First-principles data

Task: estimate the SevenNet-0 (machine-learned potential) result for Cd6TeS4Se (Cm).
Answer: bulk elastic modulus 45 GPa

Task: estimate the DFT (LDA) result for SrIrZn2 (R3m).
Answer: E_f -0.27 eV per atom

Task: estimate the PET-OMAD-S (machine-learned potential) result for ZrSnC2 (P3m1).
Answer: E_f 0.31 eV per atom

Task: estimate the N12 result for KCaBN2 (I-4m2).
Answer: electron band mass 0.56 m_0

Q: What does DFT-PBEsol give for Al6P2AsSb3 (P3m1) (-3% biaxial strain in the (11-20) plane)?
A: The energy difference ΔE with respect to the unstrained lattice is 17.58 meV/atom and the average in-plane stress (σxx + σyy)/2 (tensile > 0) is -3.578 GPa.

Q: What does DFT-PBEsol give for MnPd5 (P4/mmm) (remark: not the ground state)?
A: The transverse acoustic velocity vT in polycrystalline form is 2.285 km s⁻¹ and the Debye temperature ΘD from the average sound velocity is 314.4 K.

Task: estimate the DD-r²SCANH result for ScGaN2 (P3m1) (-1.5% strain applied along the [1-100] axis).
Answer: theoretical Eg 3.66 eV

Q: What does MACE-MPA-0+D3(BJ) (machine-learned potential) give for Ba2SrCaC4O12 (Pm)?
A: The Hill shear modulus is 24.52 GPa, the VRH-averaged elastic modulus E is 64.13 GPa, the Γ-point frequency of the computational cell's topmost phonon branch is 1494 cm-1, the BaCaC2O6–BaSrC2O6 mixing energy (P21/m endmembers as reference) is 3.314 meV/atom, the polycrystalline Poisson's ratio ν (Hill average) is 0.308 and the isotropic aggregate VP is 4.844 km s⁻¹.

Task: estimate the PET-MAD-S 1.6 (machine-learned potential) result for K3VO4 (I-42m).
Answer: volume per atom 20.1 Å³ per atom
Experimentally, it has a volume of 17.82 Å³/atom (diffraction).

Task: estimate the revPBE0 result for ScAsS3 (R3c).
Answer: theoretical Eg 3.36 eV

Q: What does DFT-r2SCAN give for NaCd2InSe4 (I-42m)?
A: The average electronic part of the relative permittivity is 5.651 and the directionally averaged long-wavelength refractive index is 2.377.

Task: estimate the DFT-PBEsol result for In3BAsSb3 (R3m).
Answer: E_f 0.20 eV per atom